Computed values

[DFT (LDA)] Cd3SeSTe in C2221: volume = 28.3 Å^3/atom
[DFT-PBEsol] Au3AsTe4 in I-42m: volume = 30.0 Å^3/atom
[PET-OMat-S (machine-learned potential)] ordered Mg0.75Hg0.25Te in P-43m, at a pressure of 4 GPa: volume = 31.9 Å^3/atom
[DFT-r2SCAN] WNbC2 in Pmm2: volume = 11.0 Å^3/atom
[DFT-HSE06] ScInS2 in P63/mmc: volume = 22.6 Å^3/atom
[PET-OMat-S (machine-learned potential)] cassiterite (tin(IV) oxide): volume = 12.6 Å^3/atom [measured: volume 11.92 Å³/atom (diffraction)]
[HSEsol] infinite-layer SrCuO2 in P4/mmm, ε_[100] = +1.5%, uniaxial: volume = 12.8 Å^3/atom
[SCAN] LaSc2O4I in P4/mmm (remark: doubtful: the cell isn't fully relaxed): volume = 17.2 Å^3/atom